Computed values

Mo<sub>3</sub>Nb<sub>3</sub>C<sub>5</sub>N in P31m
functional: SevenNet-l3i5 (machine-learned potential)
elastic constant C<sub>44</sub>: 68.80 GPa
ν (Hill average): 0.314

AlCuLi<sub>6</sub> in P-6m2
functional: PET-OMAD-S (machine-learned potential)
elastic constant C<sub>44</sub>: 8.60 GPa
ν (Hill average): 0.361

bismuth telluride in R-3m
functional: DFT (LDA)
elastic constant C<sub>44</sub>: 39.47 GPa
ν (Hill average): 0.256
experiment: C44 = 25 GPa (Brillouin scattering near the c axis)

ordered ScIn<sub>0.5</sub>Ga<sub>0.5</sub>O<sub>3</sub> in R3
functional: DFT-PBEsol
elastic constant C<sub>44</sub>: 73.30 GPa
ν (Hill average): 0.324
polycrystalline P-wave velocity: 7.258 km s⁻¹
polycrystalline transverse sound velocity: 3.704 km s⁻¹
θ<sub>D</sub>^el: 549.3 K

Ge₃SSeTe in P3m1
functional: MACE-MPA-0 (machine-learned potential)
elastic constant C<sub>44</sub>: 11.84 GPa
ν (Hill average): 0.329
polycrystalline P-wave velocity: 2.942 km s⁻¹
polycrystalline transverse sound velocity: 1.485 km s⁻¹
θ<sub>D</sub>^el: 171.4 K

SnPbI<sub>6</sub> in R3
functional: PET-OMAD-S+D3(BJ) (machine-learned potential)
elastic constant C<sub>44</sub>: 7.67 GPa
ν (Hill average): 0.313

MgAl2TiN4 in P-6m2
functional: DFT-PBEsol
elastic constant C<sub>44</sub>: 127.0 GPa
maximum zone-centre phonon frequency ω<sub>max</sub> of the modelled cell: 764.3 cm-1
ν (Hill average): 0.305
polycrystalline P-wave velocity: 9.228 km s⁻¹
polycrystalline transverse sound velocity: 4.888 km s⁻¹
θ<sub>D</sub>^el: 735.6 K

NiCoFe<sub>2</sub> in P4/mmm
functional: MACE-MPA-0 (machine-learned potential)
elastic constant C<sub>44</sub>: 95.52 GPa